r2SCAN predicts that Sr₃TaO₅ (Cm, #8) has a V/N of 16 Å³ per atom. r2SCAN predicts that ScAg₂Sn (P3m1, #156) has a V/N of 20 Å³ per atom. r2SCAN gives NaSmUO₅ (P2₁/c, #14) a V/N of 15 Å³ per atom. r2SCAN+rVV10 gives FeScSe₃ (Fmm2, #42) a V/N of 24 Å³ per atom. r2SCAN+U gives MnFeO₃ (C2/m, #12) a V/N of 11 Å³ per atom. HSE06+D3 predicts that C₂₆H₂₂O₂N₆S₁₆ (P1̄, #2) has a V/N of 13 Å³ per atom. r2SCAN+rVV10 gives VCu₃P₂ (C2/m, #12) a V/N of 13 Å³ per atom. r2SCAN gives Ru₂SiO₆ (P2₁, #4) a V/N of 11 Å³ per atom. r2SCAN+U predicts that LaCoInO5 (R3) has a V/N of 12 Å³ per atom. r2SCAN+rVV10 predicts that FeIn₂Se₃S (P6₃/mmc, #194) has a V/N of 23 Å³ per atom. r2SCAN predicts that Y₂MnAl₃ (R3̄m, #166) has a V/N of 20 Å³ per atom. r2SCAN+rVV10 predicts that Fe₂SeS₂ (P1̄, #2) has a V/N of 17 Å³ per atom. r2SCAN gives CoRhIn₂ (Fm3̄m, #225) a V/N of 16 Å³ per atom. r2SCAN gives GdGaO2 (P21) a V/N of 15 Å³ per atom. HSE06 gives bixbyite In2O3 (Ia-3) a V/N of 13 Å³ per atom. In experiments on it, the volume is 12.94 Å³/atom (diffraction). r2SCAN gives Cu₂RuO₃ (P1̄, #2) a V/N of 11 Å³ per atom.